First-principles data

In experiments on undoped BiSBr (Pnma), the optical gap is 1.96 eV (optical absorption). With HSE06+D3(BJ), we obtain for the Vac_{Bi}[0] defect in bismuth sulfobromide (BiSBr) in P21/m (calculated in a cell of 24 atoms) (remark: doubtful) a theoretical widest DOS gap near the Fermi level EF of 0.887 eV.
Calculations on the S_{Bi} defect in Ca4Bi2O in I4/mmm (1-in-10 replacement) with HSE06 yield a theoretical widest DOS gap near the Fermi level EF of 1.586 eV and a theoretical energy separation between the highest filled and lowest empty states of 0.000 eV.
With PBEsol, we obtain for Sr substituting for K in KSnF3 in P21/m (1 in 6) a theoretical widest DOS gap near the Fermi level EF of 1.476 eV and a theoretical energy separation between the highest filled and lowest empty states of 0.000 eV.
With HSE06, we obtain for the Vac_{Tl}[0] defect in LiTl2GaF6 in P-3m1 (calculated in a cell of 30 atoms) a theoretical widest DOS gap near the Fermi level EF of 3.959 eV, a theoretical energy separation between the highest filled and lowest empty states of 1.600 eV, a net spin magnetization integrated over the cell of 1 μ_B and a maximum atom-resolved spin moment of 0.335 μ_B.
In experiments on Zn3V2O8 (Cmce), the band gap is 2.96 eV (powder, UV-vis absorption edge with integrating sphere). With DD-r²SCANH, we obtain for α-zinc orthovanadate a theoretical widest DOS gap near the Fermi level EF of 5.069 eV and a theoretical energy separation between the highest filled and lowest empty states of 5.069 eV.
With GW (G0W0 from HSE06), we obtain for the Ga_{Sn} defect (site 2 of 2) in Sn2BiTaO6 in R3 (1-in-8 replacement) a theoretical widest DOS gap near the Fermi level EF of 2.062 eV and a theoretical energy separation between the highest filled and lowest empty states of 2.062 eV.
Calculations on the Bi_{Si} defect in Cu2SiSe3 in Cmc21 (1-in-6 replacement) with BEEF-vdW yield a theoretical widest DOS gap near the Fermi level EF of 0.628 eV and a theoretical energy separation between the highest filled and lowest empty states of 0.000 eV.
In the lab, InSe (P-6m2) shows a band gap of 1.31 eV (4 K, near-band-edge photoluminescence peak). Calculations on ε-indium monoselenide in P-6m2 with HSE06+D3 yield a theoretical widest DOS gap near the Fermi level EF of 1.220 eV and a theoretical energy separation between the highest filled and lowest empty states of 1.220 eV.
Calculations on Sb2STe2 in P-1 with HSE06+D3(BJ) yield a theoretical widest DOS gap near the Fermi level EF of 0.400 eV and a theoretical energy separation between the highest filled and lowest empty states of 0.400 eV.
Calculations on TaV3O10 in P-4m2 with GW (G0W0 from HSE06) yield a theoretical widest DOS gap near the Fermi level EF of 3.241 eV and a theoretical energy separation between the highest filled and lowest empty states of 3.241 eV.
In the lab, undoped MgTiO3 (geikielite, R-3) shows a band gap of 3.7 eV. With MN15, we obtain for Ge substituting for O in geikielite (MgTiO3) in R-3 (1 in 24) (remark: doubtful) a theoretical widest DOS gap near the Fermi level EF of 3.428 eV.
Calculations on the Mo_{W} defect in calcium tungstate (CaWO4) in C2/c (1-in-4 replacement) with GW (G0W0 from r²SCAN) yield a theoretical widest DOS gap near the Fermi level EF of 5.908 eV and a theoretical energy separation between the highest filled and lowest empty states of 5.908 eV.
Calculations on a neutral Sr vacancy in SrCu2Se2 in P-3m1 (45-atom cell) with PBEsol yield a theoretical widest DOS gap near the Fermi level EF of 0.583 eV and a theoretical energy separation between the highest filled and lowest empty states of 0.000 eV.
As measured, CuGeO3 (Pmma) has an optical gap of 3.5 eV (roughly, at an unstated temperature, from the absorption edge). With HSE06, we obtain for orthorhombic copper germanate in Pmma (remark: not the ground state) a theoretical widest DOS gap near the Fermi level EF of 3.316 eV, a theoretical energy separation between the highest filled and lowest empty states of 3.316 eV and a maximum atom-resolved spin moment of 0.751 μ_B.
Calculations on the Vac_{Zn}[0] defect (site 1 of 3) in Cd2Zn3SSe4 in R3m (calculated in a cell of 30 atoms) with BEEF-vdW yield a theoretical widest DOS gap near the Fermi level EF of 0.971 eV and a theoretical energy separation between the highest filled and lowest empty states of 0.000 eV.
With HISS, we obtain for Ti3GeO8 in Cmmm a theoretical widest DOS gap near the Fermi level EF of 3.907 eV and a theoretical energy separation between the highest filled and lowest empty states of 3.907 eV.